Computed values

We ran DFT-r2SCAN on beta-Sn3N4 and found that its average volume per atom is 16.6 Å^3/atom.
When an As dopant on a Si site (As_Si) (site 2 of 3) in Ir2Pt2GeSi3 (space group Pm) (As doping level: 8.33%) is calculated with DFT-r2SCAN, the DOS near EF (about ±0.4 eV) is 0.160 states/eV per atom.
When the (100) surface of SmPtSi3 (space group I4mm) (4.3 Å film) is calculated with DFT-PBE, the DOS near EF (about ±0.2 eV) is 1.801 states/eV per atom, the spin polarisation of the electronic states near the Fermi level is 72.61 % and the maximum site-projected spin moment is 5.428 μB.
When the (10-10) surface plane of 211 MAX phase V2AlC (t_film = 7.5 Å) is calculated with DFT-PBEsol, the vacuum work function is 4.03 eV.
When SrPbTi2O6 (strontium lead titanium oxide) (space group P4mm) is calculated with DFT-PBE, the unit-cell parameter a is 5.530 Å and the lattice constant c is 4.221 Å.
Measurements on ZnS (4-layer polytype, P63mc) find a volume of 19.81 Å³/atom (diffraction). We ran PET-OMat-S (machine-learned potential) on 9R-ZnS and found that its average volume per atom is 20.2 Å^3/atom.
We ran DFT-PBE on Fe2Si (iron silicide) (space group P-3m1) and found that its DOS near EF (about ±0.2 eV) is 0.578 states/eV per atom, its spin polarisation of the electronic states near the Fermi level is 53.88 % and its maximum site-projected spin moment is 2.560 μB.
When TiNiSi (titanium nickel silicide) (space group F-43m) is calculated with DFT-PBEsol, the lowest ω_opt(Γ) (< 0 if imaginary) is 305.5 cm^-1 and the double refraction (ne − no) is 0.000.
We ran DFT (LDA) on GaAlSbAs (space group Pm) and found that its mixing enthalpy with respect to R3m GaAlSb2 and R3m GaAlAs2 is 30.15 meV/atom.
We ran DFT (LDA) on the (110) surface of chalcopyrite AgGaS2 (space group I-42d) (5.9 Å film) and found that its ionisation energy is 6.20 eV.
Experiment gives SnO2 (phase not stated) an electron affinity of 4.3 eV (conduction band minimum relative to vacuum). When the (100) surface plane of scrutinyite-type SnO2 (t_film = 4.8 Å) is calculated with DFT-PBEsol, the CBM depth below vacuum is 6.61 eV.
We ran DFT-PBE on the (010) surface plane of PtCuSn2 intermetallic (space group Pnnm) (t_film = 3.6 Å) and found that its vacuum work function is 4.33 eV.